First-principles data

PdPtFe₂ (110) surface in Pmmm, film thickness 6.5 Å by DFT (PBEsol) -> density of states within about 0.2 eV of the Fermi level 0.875 states/eV per atom, spin polarisation near the Fermi level -64.55 %, largest spin moment on one atom 3.011 μB
LiNaS in F-43m by PET-OMAD-S (machine-learned potential) -> bulk modulus 44 GPa
Cd₂AgCCl in Pm, neutral Cd-site vacancy, 30-atom supercell, referenced to the pure elements by DFT (PBE) -> formation energy 1.41 eV
caesium hexafluorobromate (CsBrF₆) in R-3, (11-20) face, film thickness 8.0 Å by PBE+D3 -> electron affinity 4.38 eV
InTi₂C in P6₃/mmc, Mg atom occupying an In lattice site, 1 out of 8 by r2SCAN+SOC (remark: doubtful: it includes the strain energy of another functional's geometry) -> substitution energy 0.82 eV
hafnium titanate (HfTiO₄) in Pmc2₁, (110) face, film thickness 3.6 Å by LDA+U -> calculated smallest direct gap 4.070 eV
monoclinic zirconium dioxide in P2₁/c by DFT (PBEsol) -> volume 11.6 Å³/atom [experiment: volume = 11.74 Å³/atom (diffraction)]
AlGaO₃ in R32, neutral Ga-site vacancy, simulation box of 40 atoms by PBE+D3 -> net spin moment of the cell 3 μB, largest spin moment on one atom 0.514 μB
chalcopyrite MgSnAs2 in I-42d by HSE06 hybrid DFT -> calculated smallest direct gap 1.077 eV
ZnMgF₄ (100) surface in P-42₁m, film thickness 4.7 Å by DFT-LDA -> ionization potential 9.31 eV
rock-salt magnesium sulphide (001) surface, film thickness 10.4 Å by DFT (PBE) -> surface energy 0.40 J/m2
NiPt₂Fe in Pmmm by DFT (PBEsol) -> magnetic moment 1.02 μB/atom